Calculated properties

Formula, Space group, System, lab value, Method, Result
As4 Be1 Cd1 Si2, I-4, -, -, DFT-HSE06, computed direct band gap 1.877 eV
Al1 In1 Sc2, Cmcm, -, -, DFT-HSE06, average DOS within approximately ±0.2 eV of the Fermi level 0.393 states/eV per atom
Ba1 Ca1 Zn1, I4mm, -, -, DFT-r2SCAN, ab-plane ρ × λ 17.41 10⁻¹⁶ Ω m²; ρλ along the c-axis 18.94 10⁻¹⁶ Ω m²
Ag1 Cd1 Li1 Se3 Si1 Te1, P1, -, -, optB88-vdW, atomic volume 26.9 Å³/atom
PdCuO2, R-3m, -, -, WC, average DOS within approximately ±0.2 eV of the Fermi level 0.799 states/eV per atom; avg. Fermi velocity vF 2.985 10⁵ m/s
Ca1 H1 Mg1 P1, R-3m, (11-20) plane strained biaxially by +1%, -, HSE03, computed VBM–CBM gap 1.89 eV
D022 VPd3, I4/mmm, (001) plane strained biaxially by +2%, unstrained VPd3 (I4/mmm): volume 14.34 Å³/atom (diffraction), vdW-DF2, atomic volume 16.3 Å³/atom
Al4 Ge2 La1 Ni1, R-3m, -, -, DFT-HSE06, elastic modulus C33 172.6 GPa; elastic modulus C44 52.72 GPa; Poisson's ratio νH in the Hill approximation 0.234; longitudinal sound speed in the polycrystalline material 5.902 km/s; aggregate shear-wave velocity VS 3.479 km/s; Debye temperature (elastic) 426.7 K
Al4 Cu1 Ga1 O8, R3m, -, -, DFT-r2SCAN, lowest zone-center optical phonon frequency (negative if imaginary) 126.8 cm^-1
Ag1 In1 Zr2, Pmm2, -, -, DFT-r2SCAN, atomic volume 21.0 Å³/atom
GeSi2, I-4m2, +1.2% uniaxial strain along [001], -, PBE0, computed VBM–CBM gap 1.71 eV
Ga1 N1 Y3, Pm-3m, -, -, HISS, average DOS within approximately ±0.4 eV of the Fermi level 0.338 states/eV per atom